First-principles data

Measurements on unstrained GeS (Pnma) find a volume of 20.48 Å³/atom (diffraction). At the r²SCAN level, GeS (R3m) (+0.75% biaxial strain in the (0001) plane) (remark: doubtful: it relaxed to a cell whose proportions differ from the given one's by over 8%) shows an average volume per atom of 21.1 A^3/atom.
At the PET-OMat-S+D3(BJ) (machine-learned potential) level, ScGa2AlO6 (Cm) (at 3 GPa) shows an average volume per atom of 10.2 A^3/atom.
At the PET-MAD-S 1.6 (machine-learned potential) level, W3GeSi5 (Fmm2) (at 8 GPa) shows an average volume per atom of 13.1 A^3/atom.
At the GGA-PBEsol level, MoNbSi6W (Fmm2) (-2.4% biaxial strain in the (001) plane) shows an average volume per atom of 13.1 A^3/atom.
According to MACE-MPA-0 (machine-learned potential), As2BGa (R3m) has an average volume per atom of 18.8 A^3/atom.
According to PET-OMAD-S (machine-learned potential), Si4Ti3Zr (Pm) (-1.2% uniaxial strain along [100]) has an average volume per atom of 15.2 A^3/atom.
According to MACE-MPA-0 (machine-learned potential), Co2GePt2Si (P-6m2) has an average volume per atom of 13.4 A^3/atom.
At the GGA-PBEsol level, Ge5Si (I-4m2) (at 4.5 GPa) shows an average volume per atom of 21.3 A^3/atom.